First-principles data

Calculations on Al₂Os in I4/mmm (biaxially strained by -0.5% in the (110) plane) with DFT (PBEsol) yield a bulk modulus K of 207 GPa.

Calculations on C₂SiTi in P4̄m2 (biaxially strained by -2% in the (110) plane) with DFT (PBEsol) yield a bulk modulus K of 205 GPa.

With PET-OMAD-S (machine-learned potential), we obtain for Al₂GaN₃ in I4̄m2 a bulk modulus K of 190 GPa.

With EAM (force field), we obtain for Al₂Ti₃W₃ in R32 a bulk modulus K of 180 GPa.

Calculations on GeNa₂Zn in F4̄3m with DFT (PBEsol) yield a bulk modulus K of 35 GPa.

With PBE+D3(BJ), we obtain for cubic BaCl₂ a bulk modulus K of 32 GPa. When BaCl2 (Pnma) is measured, the bulk modulus is 47.2 GPa.

With DFT (PBEsol), we obtain for hcp Hf in P6₃/mmc a bulk modulus K of 115 GPa. As measured, it has a bulk modulus of 109 GPa (hcp).

Calculations on N₂ScY in P4/nmm with SevenNet-0 (machine-learned potential) yield a bulk modulus K of 181 GPa.

Calculations on GeN₂Zn in R3̄m with DFT (PBEsol) yield a bulk modulus K of 216 GPa.

Calculations on dolomite (C₂CaMgO₆) with DFT (PBEsol) yield a bulk modulus K of 97 GPa. In the lab, it shows a bulk modulus of 94.9 GPa (dolomite, isotropic polycrystal average).

With PET-OMAD-S (machine-learned potential), we obtain for rock-salt ScSe in Fm3̄m a bulk modulus K of 96 GPa.

Calculations on AlB₂N₂P in I4̄m2 (biaxially strained by -1.2% in the (001) plane) with DFT (PBEsol) yield a bulk modulus K of 230 GPa.

Calculations on NiRhAl2 in P4/mmm with MACE-MPA-0 (machine-learned potential) yield a bulk modulus K of 186 GPa.

Calculations on STeZn₂ in P4̄m2 (biaxially strained by +1.2% in the (001) plane) with DFT (PBEsol) yield a bulk modulus K of 60 GPa.

With PET-OMAD-S (machine-learned potential), we obtain for GeSi7 in R3m a bulk modulus K of 85 GPa.

With PET-OMAD-S (machine-learned potential), we obtain for beta-Si₂Sr in I4₁/amd a bulk modulus K of 55 GPa. Measurements on Si2Sr (Si2Sr type, P4332) find a bulk modulus of 50.3 GPa.

With PBE+D3(BJ), we obtain for brucite H₂MgO₂ (sheared by +2.4% between the [112̄0] and [11̄00] axes) a bulk modulus K of 56 GPa. Experimentally, H2MgO2 (brucite (CdI2-type, trigonal), P-3m1) has a bulk modulus of 39.6 GPa (300 K, synchrotron powder X-ray diffraction under pressure).

With DFT (PBEsol), we obtain for F₆K₂NaRh in Fm3̄m a bulk modulus K of 48 GPa.

Calculations on ZnSiN2 in P3m1 (-1% biaxial strain in the (0001) plane) with DFT (PBEsol) yield a bulk modulus K of 197 GPa.

With DFT (PBEsol), we obtain for rock-salt FNa in Fm3̄m a bulk modulus K of 50 GPa. Experimentally, FNa (Fm-3m) has a bulk modulus of 45.7 GPa.

Calculations on MoNbSi₄ in Cmmm with DFT (PBEsol) yield a bulk modulus K of 200 GPa.

Calculations on WMoC in P3m1 with r2SCAN meta-GGA yield a bulk modulus K of 309 GPa.

With PET-OMAD-S (machine-learned potential), we obtain for CaMg₄Sb₄Sr in C2/m a bulk modulus K of 41 GPa.

Calculations on InPd₂Y in Fm3̄m with PET-OMAD-S (machine-learned potential) yield a bulk modulus K of 111 GPa.

Calculations on calcite-type CO₃Zn (10 GPa) with DFT (PBEsol) yield a bulk modulus K of 180 GPa. In the lab, CO3Zn (R-3c) at ambient pressure shows a bulk modulus of 124 GPa (compression equation of state).

With DFT (PBEsol), we obtain for InLi₂Pd in F4̄3m a bulk modulus K of 68 GPa.

Calculations on PtRhCu2 in I-4m2 with MACE-MPA-0 (machine-learned potential) yield a bulk modulus K of 177 GPa.

Calculations on Ba3SrTe4 in Pm-3m with PET-OMAD-S (machine-learned potential) yield a bulk modulus K of 32 GPa.

Calculations on alpha-quartz BeF2 in P3121 with DFT (PBEsol) yield a bulk modulus K of 15 GPa. As measured, BeF2 (amorphous) has a bulk modulus of 19 GPa (adiabatic).

With DFT (PBEsol), we obtain for CuAl5 in P4/mmm a bulk modulus K of 95 GPa.

With PET-OMAD-S (machine-learned potential), we obtain for ZrTi2B6 in R-3m a bulk modulus K of 230 GPa.

With DFT (PBEsol), we obtain for HfMoN₂ in P6̄m2 a bulk modulus K of 312 GPa.